Calculated properties

crystal; space group; system; functional; volume [Å³/atom]; observed
double perovskite La2CuRuO6; -; -; r2SCAN; 12.4; -
CaSO4; P4_2nm, #102; -; r2SCAN; 16.1; CaSO4 (Cmcm): volume 12.72 Å³/atom (diffraction)
Li4ZrNbN4; P2/m, #10; -; r2SCAN; 9.7; -
HoPd2Cu2In; P-4m2, #115; -; r2SCAN; 16.6; -
LuPt2Si2; Cmme, #67; -; r2SCAN; 16.7; LuPt2Si2 (I4/mmm): volume 16.67 Å³/atom (diffraction)
CsZr2Se6; Immm, #71; -; PBEsol; 26.0; -
rhombohedral Ni3Se2; R32, #155; -; r2SCAN; 14.9; volume 15.22 Å³/atom (diffraction)
Cs6PtSeI2; P4/nmm, #129; -; r2SCAN+rVV10; 46.5; -
SrLu2ZnO5; P3m1, #156; -; HSEsol; 13.3; -
BaSr2CdSi2O8; P-3; -; HSE06; 14.2; -
B-type Gd2O3; -; -; r2SCAN; 14.5; Gd2O3 (Ia-3): volume 15.70 Å³/atom (diffraction)
PbBiO2Br; Cmcm, #63; -; vdW-DF3-opt2; 20.7; -
LaCuOS; P4/nmm, #129; -; PBE; 17.1; volume 17.00 Å³/atom (diffraction)
AuIn; P6_3/mmc, #194; -; r2SCAN; 22.3; -
YbMgC3; C2/m; -; r2SCAN; 13.5; -
CeZn6Al3; Cmcm, #63; -; r2SCAN; 16.9; -
NaLiCu2O4; Cm, #8; -; r2SCAN; 11.2; -
BaZn5; Cmcm, #63; -; r2SCAN; 19.6; -
Li2B2S5; Cmcm, #63; -; PBE; 20.6; volume 19.45 Å³/atom (diffraction)
ThHfO4; I4_1/a, #88; -; HSE06; 13.4; -
Cs3Co4O8; P-4, #81; -; r2SCAN+U; 18.9; -
Rb4CuO4; P-1; -; r2SCAN; 20.9; -
clinopyroxene MgGeO3; -; -; PBE; 11.3; volume 10.88 Å³/atom (293 K, diffraction)
Cs2HfSe3; C2/m, #12; -; PBE; 43.3; -
RbFeO2; Pna2_1, #33; -; r2SCAN+U; 17.2; RbFeO2 (Pbca): volume 16.86 Å³/atom (298 K, diffraction)
Co3Pt4Cu; P4/mmm, #123; -; r2SCAN; 13.4; -
K2Be3S4; Ibam, #72; ISPIN = 1; PBE; 19.2; -
wurtzite GeSi; P63mc; -; r2SCAN; 21.3; -
BaBiCuS3; Cmcm; -; r2SCAN+rVV10; 23.7; -
Li3Pt2Sb2; I-42d, #122; ISPIN = 1; r2SCAN; 17.1; -
Y4CdS7; Cm, #8; -; r2SCANh; 22.6; -
NaPt3TlPb; P6_3/mmc, #194; -; r2SCAN+rVV10; 21.5; -